We ran PBE+D3(BJ) on BePbN₂ in P6̄m2, no. 187 (remark: doubtful) and found that its DOS near EF (about ±0.2 eV) is 0.263 states/eV per atom.
We ran r2SCAN on AgCu₅Sn₂ in Pmm2, no. 25 (+1.6% biaxial strain in the (001) plane, other dimensions held) and found that its DOS near EF (about ±0.2 eV) is 0.238 states/eV per atom and its mean in-plane stress σ∥ (positive = tensile) is 3.704 GPa.
We ran WC on Pt₂IrIn in P4/mmm, no. 123 and found that its DOS near EF (about ±0.2 eV) is 0.718 states/eV per atom and its avg. Fermi velocity vF is 4.772 10⁵ m/s.
We ran SCAN on Sn₂Si₃CGe₄ in Imm2, no. 44 (+2% biaxial strain in the (001) plane) and found that its DOS near EF (about ±0.2 eV) is 0.097 states/eV per atom.
When TaNbMoP₃ in R3, no. 146 is calculated with PBE, the DOS near EF (about ±0.2 eV) is 0.420 states/eV per atom.
We ran PBE on rock-salt YP in Fm3̄m, no. 225 and found that its DOS near EF (about ±0.2 eV) is 0.106 states/eV per atom.
We ran PBEsol on In₂GaAlSe₆ in R3, no. 146 (+2% uniaxial strain along [0001]) (remark: doubtful) and found that its DOS near EF (about ±0.2 eV) is 0.021 states/eV per atom.
We ran r2SCAN on HgSnSTe in R3m, no. 160 and found that its DOS near EF (about ±0.2 eV) is 0.392 states/eV per atom and its avg. Fermi velocity vF is 6.315 10⁵ m/s.
We ran r2SCAN on CaSc2NbO6 in R32 (at 9 GPa) and found that its DOS near EF (about ±0.2 eV) is 0.393 states/eV per atom.
We ran rev-vdW-DF2 on Sn₂Cd₂SeTe₃ in Pmm2, no. 25 (+2.4% uniaxial strain along [001], other dimensions held) and found that its DOS near EF (about ±0.2 eV) is 0.221 states/eV per atom, its elastic strain energy is 3.430 meV/atom and its σ_uniaxial (tensile > 0) is 1.586 GPa.
We ran LDA on VTa₂NbN₄ in P3m1, no. 156 (at 6 GPa) and found that its DOS near EF (about ±0.2 eV) is 0.338 states/eV per atom.
We ran rev-vdW-DF2 on VReS₂Se₂ in P6̄m2, no. 187 and found that its DOS near EF (about ±0.2 eV) is 0.699 states/eV per atom, its spin polarization P close to the Fermi level is -21.76 % and its maximum spin magnetic moment on a single atom is 0.715 Bohr magnetons.
When Mn₆PtAl₂ in P6̄2m, no. 189 is calculated with PBEsol (remark: doubtful), the DOS near EF (about ±0.2 eV) is 1.178 states/eV per atom.
We ran r2SCAN on TiLi2Al in Fm-3m and found that its DOS near EF (about ±0.2 eV) is 0.548 states/eV per atom, its avg. Fermi velocity vF is 3.536 10⁵ m/s, its G_VRH is 50.00 GPa, its aggregate Young's modulus Y (VRH) is 118.2 GPa, its c11 is 95.68 GPa and its c12 is 45.13 GPa.
When PtNi in P6̄m2, no. 187 is calculated with PBEsol, the DOS near EF (about ±0.2 eV) is 1.694 states/eV per atom, the avg. Fermi velocity vF is 2.458 10⁵ m/s, the spin polarization P close to the Fermi level is -74.31 %, the maximum spin magnetic moment on a single atom is 0.801 Bohr magnetons, the Drude plasma energy ħω_p averaged over directions is 6.217 eV and the intraband plasma frequency ωp (E ∥ ab) is 6.748 eV. Measurements on Ni0.5Pt0.5 (alloy, Fm-3m) find an ordered moment of 0.28 μB (for Ni, magnetic diffuse neutron scattering).
When Fe₆PtCo in P4/mmm, no. 123 (+3% biaxial strain in the (110) plane, other dimensions held) is calculated with MS2, the DOS near EF (about ±0.2 eV) is 0.464 states/eV per atom, the spin polarization P close to the Fermi level is -36.81 % and the maximum spin magnetic moment on a single atom is 2.899 Bohr magnetons.